| crystal | symmetry | case | method | remark | result | lab value |
|---|---|---|---|---|---|---|
| Sb₂OSe₂ | #129 | - | HSE06+D3 | - | total magnetic moment per atom 0.00 μB per atom | - |
| Gd₃AuO₆ | #2 | - | r²SCAN | - | formation energy per atom -2.90 eV per atom | - |
| InAsSe | #2 | - | r2SCAN+rVV10 | - | shear modulus μ 17 GPa; elastic modulus 43 GPa | - |
| Ti₅TaN₆ | #12 | - | anisotropic Eliashberg theory in r2SCAN | - | anisotropic Eliashberg T_c (r2SCAN) 18.2 K | - |
| TlTeI₃ | #1 | - | HSE06 | - | calculated minimum direct band gap 2.23 eV; calculated E_gap with SO coupling 1.92 eV | - |
| SrAs₂S₄ | #1 | - | r²SCAN | - | ε_elec from r2SCAN 6.07 | - |
| Sc₂MoO₆ | #136 | (110) slab | r²SCAN | - | ionisation energy 7.29 eV | - |
| Cd2Sn2Sb3P | C2 | temperature: 300, mass of: P, mass: 121.8 | Boltzmann equation in the hybrid HSE06, with P's mass set to 121.8 | - | mean frequency-normalised phonon broadening at 300 K from HSE06 Boltzmann transport with one element's atomic mass artificially changed 1.45 %; proportion of lattice thermal conductivity due to interband phonon tunnelling at 300 K (Boltzmann transport, HSE06, modified mass for one element) 1.45 %; Γ_4ph/Γ_total of heat-carrying modes (300 K, BTE, HSE06, modified mass for one element) 14.0 %; phonon mean free path at 50% cumulative lattice thermal conductivity at 300 K (BTE, HSE06, one element's mass changed) 148.8 nm | - |
| CoSb₃ skutterudite | - | - | r²SCAN | - | total magnetic moment per atom 0.00 μB per atom | - |
| CuAu-type InGaP₂ | - | - | B3LYP | without LO-TO splitting | highest-frequency Γ mode without LO–TO splitting 335 cm⁻¹ | InGaP2 (alloy, F-43m): highest zone-centre phonon 372 cm⁻¹ (infrared transmission) |
| TmPdZn | #189 | - | r²SCAN | - | formation energy per atom -0.80 eV per atom | - |
| BaAuSb | P63/mmc | - | r²SCAN | - | D_calc 8.06 g/cm³; formation energy ΔE_cp relative to the most competing phases -127 meV per atom; E_coh per atom 3.75 eV per atom; N(E_F) 0.03 per eV per atom | - |